DFT results

compound	space group	case	lab value	theory	remark	highest-frequency Γ mode without LO–TO splitting [cm-1]
magnesium cadmium tungsten telluride Mg2CdWTe6	I4/m	-	-	PET-OMAD-S (machine-learned potential)	without LO-TO splitting	185
GePb9	R3m	-	-	MACE-MPA-0 (machine-learned potential)	without LO-TO splitting	154
rock salt indium mononitride	Fm-3m	ε_[001] = -0.75%, uniaxial	InN (F-43m): highest zone-centre phonon 457 cm⁻¹ (film, Raman scattering)	MACE-MPA-0 (machine-learned potential)	without LO-TO splitting	245
SrZnO2	P4/mmm	-	-	PBE	without LO-TO splitting	470
Ni-Cu compound NiCu3	Pm-3m	in the PtCu3 lattice	-	LDA	without LO-TO splitting	224
zirconium disulphide (ZrS2)	P-3m1	ε_biax = -2.25% in the (0001) plane	unstrained ZrS2 (1T trigonal (phase I), P-3m1): highest zone-centre phonon 332.7 cm⁻¹ (powder, Raman scattering)	PBE+D3(BJ)	without LO-TO splitting	342
CdHgZnTe3	Imm2	-	-	PET-OMAD-S (machine-learned potential)	without LO-TO splitting	174
anatase-type zirconium(IV) oxide	-	ε_[001] = +3%, uniaxial	unstrained ZrO2 (monoclinic, P21/c): highest zone-centre phonon 757 cm⁻¹ (highest Raman-active mode, Raman spectroscopy)	PBEsol	without LO-TO splitting	628